At the GGA-PBE level, RuNiGe4 [R-3m] (+2% biaxial strain in the (11-20) plane) shows a cell volume per atom of 17.0 A^3/atom.
According to HSE06 hybrid DFT, a free-standing 2D crystal of S<sub>6</sub>Sn<sub>2</sub>V (+2% biaxial strain in its plane) has a largest atomic spin magnetic moment of 1.048 μ_B.
According to HSE06 hybrid DFT, FeRbTe<sub>2</sub> [C2/c] has a calculated E<sub>gap</sub> of 1.40 eV.
At the HSE06@PBE level, AgReO4 [I41/a] (+2.4% biaxial strain in the (100) plane) shows a calculated direct band gap of 3.994 eV.
In experiments on FeSe (P4/nmm), the plasma energy is 1.36 eV (roughly, in the basal plane, from two Drude terms together, at 8 and 300 K, by infrared and optical reflectance, on a film) and the plasma energy is 1.36 eV (film, in the basal plane, 300 K, infrared conductivity). At the GGA-PBE level, hexagonal FeSe shows a D(E) averaged from about 0.2 eV below to about 0.2 eV above E<sub>F</sub> of 1.097 states/eV per atom, a spin polarization around the Fermi energy of -42.56 %, a largest atomic spin magnetic moment of 2.354 μ_B, a Drude plasma energy ħω_p averaged over directions of 5.366 eV, a Drude ħω_p (ab-plane component) of 4.844 eV and a Drude plasma energy ħω_p along the c axis of 6.282 eV.
According to MACE-MPA-0 (machine-learned potential), In<sub>2</sub>PSb [P3m1] (remark: without LO-TO splitting) has a highest optical phonon frequency at Γ of 283 cm^-1.
Experimentally, FePd (alloy, Fm-3m) has a saturation moment per atom of 1.685 μB (magnetic induction). At the r2SCAN meta-GGA level, FePd [R-3m] shows a total magnetic moment per atom of 1.68 μ_B/atom.
According to PET-MAD-S 1.6 (machine-learned potential), Cd5ZnTe6 [C2/m] has a cell volume per atom of 28.4 A^3/atom.
According to TPSS, Al<sub>5</sub>W [P6<sub>3</sub>22] (remark: doubtful: it includes the strain energy of another functional's geometry) has a formation energy of -0.17 eV per atom.
Experimentally, Sn (I41/amd) has a volume of 27.05 Å³/atom (diffraction). According to r2SCAN meta-GGA, beta-Sn has a cell volume per atom of 27.6 A^3/atom.
According to GGA-PBE, L12 Fe<sub>3</sub>Ni (-3.6% biaxial strain in the (111) plane) (remark: doubtful) has an average Fermi velocity of 2.487 10⁵ m/s.
At the SevenNet-l3i5 (machine-learned potential) level, Pb<sub>3</sub>S<sub>2</sub>Se [I4/mmm] (+1.6% biaxial strain in the (001) plane) shows an energy difference ΔE with respect to the unstrained lattice of 5.108 meV/atom and a half-trace of the in-plane stress tensor (compression negative) of 1.761 GPa.
According to GGA-PBE, Ge<sub>2</sub>Ni<sub>3</sub>Pt<sub>5</sub>Si<sub>6</sub> [Pm] (+0.75% uniaxial strain along [100]) has a D(E) averaged from about 0.4 eV below to about 0.4 eV above E<sub>F</sub> of 0.305 states/eV per atom, an energy difference ΔE with respect to the unstrained lattice of 0.517 meV/atom and a uniaxial stress (+ tensile, − compressive) of 1.417 GPa.
According to vdW-DF-cx, MoN<sub>2</sub>W [P3m1] has a calculated E<sub>gap</sub> of 0.00 eV.
At the GGA-PBEsol level, Pb<sub>3</sub>Si<sub>5</sub> [Pmm2] (+0.5% uniaxial strain along [100]) shows a cell volume per atom of 26.6 A^3/atom.
At the DFT-LDA level, Al<sub>2</sub>AsSb [R3m] (+2.4% biaxial strain in the (10-10) plane, other dimensions held) shows an energy difference ΔE with respect to the unstrained lattice of 13.38 meV/atom and a half-trace of the in-plane stress tensor (compression negative) of 3.356 GPa.
At the r²SCAN0 level, CdZn3S2Se2 [P3m1] (+2.4% uniaxial strain along [1-100]) shows a calculated direct band gap of 2.699 eV.
According to RPBE, Co<sub>9</sub>TaTiW [P4mm] (remark: doubtful: it includes the strain energy of another functional's geometry) has a formation energy of -0.10 eV per atom.
According to LDA (VWN)+SOC, B<sub>2</sub>NbTi [P4/mmm] has a D(E) averaged from about 0.2 eV below to about 0.2 eV above E<sub>F</sub> of 0.359 states/eV per atom and an average Fermi velocity of 6.573 10⁵ m/s.
According to LAK, HfO<sub>6</sub>Pb<sub>2</sub>Ti [Imm2] has a cell volume per atom of 13.6 A^3/atom.
At the HSE06@PBE level, a free-standing 2D crystal of I<sub>2</sub>NbS<sub>2</sub> shows an E<sub>vac</sub> − E<sub>CBM</sub> of 3.46 eV.
According to DFT-LDA, AlInO<sub>3</sub> [R3c] has an elastic stiffness c13 of 100.9 GPa, an elastic stiffness c33 of 265.2 GPa and an elastic stiffness c44 of 100.1 GPa.
According to DFT-LDA, MoS<sub>8</sub>Sn<sub>2</sub>W [Pmm2] has a D(E) averaged from about 0.4 eV below to about 0.4 eV above E<sub>F</sub> of 0.389 states/eV per atom.
According to GGA-PBE, Co<sub>3</sub>Ir<sub>2</sub>Ni [C2/m] (-1.2% uniaxial strain along [001]) has a total magnetic moment per atom of 0.94 μ_B/atom.